Calculated properties

| Formula | Space group | Case | Theory | Remark | Result | lab value |
|---|---|---|---|---|---|---|
| bcc Fe | Im-3m | - | PBE | - | C12 147.7 GPa; C44 104.7 GPa; highest spin moment of any atom 2.216 μB; Poisson's ratio νH in the Hill approximation 0.303; polycrystalline longitudinal sound velocity 6.123 km/s; polycrystalline shear wave velocity 3.253 km/s | C12 140 GPa (α, 298 K), C44 116.4 GPa (α, single crystal), ordered moment 2.2 μB (for Fe, neutron scattering), Poisson's ratio 0.29 (Armco iron), longitudinal speed of sound 5.9 km/s (isotropic material), transverse speed of sound 3224 m/s (293 K) |
| fcc cobalt | - | - | PBE | - | C12 170.5 GPa; C44 144.5 GPa; highest spin moment of any atom 1.738 μB | C12 160 GPa (298 K), C44 92 GPa (298 K); Co (cubic close-packed (fcc), nanocrystalline, Fm-3m): ordered moment 1.8 μB (film, 21.6 nm, for Co, 300 K, SQUID magnetometry) |
| L12 CoNi₃ | - | - | PBEsol | - | C12 182.7 GPa; C44 153.0 GPa; highest spin moment of any atom 1.676 μB; Poisson's ratio νH in the Hill approximation 0.291; polycrystalline longitudinal sound velocity 6.322 km/s; polycrystalline shear wave velocity 3.430 km/s | CoNi3 (Fm-3m): ordered moment 1.9 μB (for Co, neutron diffraction) |
| ZnCo | Pm-3m | - | PBEsol | - | C12 169.0 GPa; C44 143.3 GPa; highest spin moment of any atom 0.653 μB; Poisson's ratio νH in the Hill approximation 0.332 | - |
| TiFeSb | F-43m | - | PBEsol | - | C12 89.16 GPa; C44 40.08 GPa; highest spin moment of any atom 1.012 μB; Poisson's ratio νH in the Hill approximation 0.336; polycrystalline longitudinal sound velocity 5.233 km/s; polycrystalline shear wave velocity 2.603 km/s | - |
| NiMn₂Zn | P4/mmm | - | PBEsol | - | C12 20.55 GPa; C13 132.9 GPa; C33 186.6 GPa; C44 117.5 GPa; highest spin moment of any atom 3.099 μB; Poisson's ratio νH in the Hill approximation 0.312 | - |
| fcc nickel | - | - | optB88-vdW | - | C12 161.9 GPa; C44 121.4 GPa; highest spin moment of any atom 0.613 μB | C12 150.8 GPa (fcc), C44 124.7 GPa (fcc), ordered moment 0.6 μB (fcc, for Ni, 0 K, neutron diffraction) |
| rutile hafnium oxide | - | - | PBE | doubtful | C12 179.1 GPa | - |
| Fe3Zn | Pm-3m | on the lattice of Fe3Ag | LDA | - | C12 86.83 GPa; C44 100.2 GPa; highest spin moment of any atom 2.237 μB; Poisson's ratio νH in the Hill approximation 0.294 | - |
| MnCo₃ | Pm-3m | - | PBEsol | - | C12 115.7 GPa; C44 225.8 GPa; highest spin moment of any atom 2.076 μB; Poisson's ratio νH in the Hill approximation 0.155; polycrystalline longitudinal sound velocity 6.592 km/s; polycrystalline shear wave velocity 4.211 km/s | Co0.75Mn0.25 (alloy, Fm-3m): ordered moment 0.6 μB (for Co, average moment) |
| VNiSi | F-43m | - | PBEsol | - | C12 141.4 GPa; C44 92.72 GPa; highest spin moment of any atom 0.741 μB; Poisson's ratio νH in the Hill approximation 0.310; polycrystalline longitudinal sound velocity 7.112 km/s; polycrystalline shear wave velocity 3.728 km/s | - |
| C15 HfZn₂ | - | - | PBEsol | doubtful | C12 81.89 GPa; Poisson's ratio νH in the Hill approximation 0.277; polycrystalline longitudinal sound velocity 4.416 km/s | - |
| Heusler MnCo₂Si | Fm-3m | - | LDA | - | C12 211.5 GPa; C44 162.7 GPa; highest spin moment of any atom 2.822 μB; Poisson's ratio νH in the Hill approximation 0.302; polycrystalline longitudinal sound velocity 7.271 km/s; polycrystalline shear wave velocity 3.873 km/s | ordered moment 3.57 μB (Heusler, for Mn) |
| Pt₃Fe | Pm-3m | same cell size and shape as Ni₃Fe | PBE | - | C12 695.8 GPa; C44 378.0 GPa; highest spin moment of any atom 2.440 μB; Poisson's ratio νH in the Hill approximation 0.348; polycrystalline longitudinal sound velocity 6.990 km/s; polycrystalline shear wave velocity 3.374 km/s | unstrained Pt3Fe (phase not stated): ordered moment 3.3 μB (for Fe) |